Computed values

Formula, Space group, System, experiment, Theory, Result
Mn3Co2Ni7, "Pmmm, no. 47", -, -, DFT-PBEsol, atomic volume 10.6 Å3/atom
Ge3Cl2Br4, "P-3m1, no. 164", -, -, rev-vdW-DF2, atomic volume 28.2 Å3/atom
Ta3B4, "Immm, no. 71", -, volume = 10.30 Å³/atom (diffraction), DFT-PBEsol, atomic volume 10.2 Å3/atom
CdHg4Se2Te3, "C2/m, no. 12", at 6 GPa, -, PET-MAD-S 1.6 (machine-learned potential), atomic volume 24.3 Å3/atom
SrCuO6I, P312, -, -, mBEEF, calculated band gap E_g 0.00 eV
GaAl5P5As, "P3m1, no. 156", -2.4% biaxial strain in the (0001) plane, -, DFT-HSE06, calculated minimum direct band gap 2.889 eV; hole conductivity effective mass (directional harmonic mean) 0.376 m0; total energy per atom referenced to zero strain 15.66 meV per atom; average in-plane stress (tensile positive) -5.192 GPa
PuSi, Pm-3m, -, -, DFT (LDA), "near-Fermi-level density of states (DOS, window half-width ≈ 0.2 eV) 2.619 states/eV per atom; average band velocity magnitude at E_F 1.724 10⁵ m/s; near-E_F spin polarization 74.48 %; largest local spin magnetic moment μ_spin 4.957 μB"
Ca2Ir4InGe3, "P-4m2, no. 115", "-3.6% uniaxial strain along [001], other dimensions held", -, HISS, "total energy per atom referenced to zero strain 15.57 meV per atom; σ (uniaxial, tension positive) -8.178 GPa"